[r²SCAN] RbVBr₆ [C2/m], on the lattice of RbVCl6: theoretical energy band gap = 0.24 eV
[r²SCAN] GaBAs2 [R3m], +1% biaxial strain in the (10-10) plane, other dimensions held: mean nearest-neighbour distance = 2.189 Å, minimum first-shell distance around B = 2.083 Å, maximum distance from B to its first-shell neighbors = 2.251 Å
[PBEsol] ordered W₀.₈Mo₀.₂ [P-1]: average volume per atom = 15.6 Å^3/atom
[PBEsol] Mg2V2O7 [C2/m]: average volume per atom = 12.0 Å^3/atom; vs measured: Mg2V2O7 (P-1): volume 12.13 Å³/atom (diffraction)
[PBEsol] BaZn₂AgSi [I4mm] (remark: without LO-TO splitting): maximum zone-center phonon frequency (no LO-TO splitting) = 256 cm^-1
[r²SCAN] ZnInAsTe [R3m]: effective mass of electrons = 0.05 mₑ
[r²SCAN] Ag₃AuTe₂ [R32]: average volume per atom = 25.5 Å^3/atom; vs measured: Ag3AuTe2 (I4132): volume 23.30 Å³/atom (diffraction)
[PBEsol+DMFT] VCu3 [I4/mmm], on the lattice of VNi3: max. long-lived d moment (PM state) = 2.234 μ_B, maximum equal-time d-shell moment = 2.778 μ_B
[r²SCAN] CaCdOS [P6₃mc]: mass per unit volume = 4.261 g/cm^3, mean nearest-neighbour distance = 2.278 Å, cell parameter a = 3.839 Å, c-axis length = 12.24 Å, average distance from the S site to its 3 nearest neighbors = 2.541 Å
[HSE06] InSbGeTe₄ [R3m], +1% biaxial strain in the (0001) plane: theoretical energy band gap = 0.49 eV
[PBEsol] ordered Mg₀.₅Zn₀.₅Se [P3m1]: directionally averaged long-wavelength refractive index = 2.444
[PBEsol] V2S5 [C2/c]: average DOS within approximately ±0.4 eV of the Fermi level = 0.464 states/eV per atom, spin polarization near EF = 14.64 %, maximum local spin moment = 1.488 μ_B
[HSE06] CaZrF₆ (calcium hexafluorozirconate) [Fm-3m], on the lattice of CaTiF6: theoretical energy band gap = 9.67 eV
[r²SCAN] MoN₂ (molybdenum dinitride) [Fd-3m]: lowest optical phonon frequency at Γ (imaginary shown as negative) = 52.00 cm^-1
[r²SCAN] Sr2CdO3 [Imm2], +0.8% biaxial strain in the (001) plane (remark: without LO-TO splitting): maximum zone-center phonon frequency (no LO-TO splitting) = 475 cm^-1
[HSE06] YPd₂ZnGa₂ [P-3m1]: average DOS within approximately ±0.2 eV of the Fermi level = 0.361 states/eV per atom